First-principles data

In the lab, bulk KBiS2 (R-3m) shows a band gap of 1.55 eV (powder, diffuse reflectance).
Task: estimate the HSE06@PBE result for the (10-10) surface of KBiS2 (potassium bismuth sulfide) (space group R-3m) (7.2 Å thick film).
Answer: calculated electronic band gap 1.05 eV